DFT results

Compound & Symmetry & Case & Method & Remark & Volume [Å3/atom] & experiment \\
\hline
MoW$_6$ & Fmmm, no. 69 & +1% (010) biaxial strain & DFT-PBE & - & 16.4 & - \\
Ag3BO3 & R-3c & - & SevenNet-0 (machine-learned potential) & - & 14.6 & volume 13.59 Å³/atom (diffraction) \\
CuCoSi$_2$ & Pmn2$_1$, no. 31 & - & PET-OMat-S (machine-learned potential) & doubtful: it relaxed to a cell whose proportions differ from the given one's by over 8% & 12.5 & - \\
MnTm$_2$Ge$_3$ & C2/m, no. 12 & - & DFT-PBE & - & 20.0 & - \\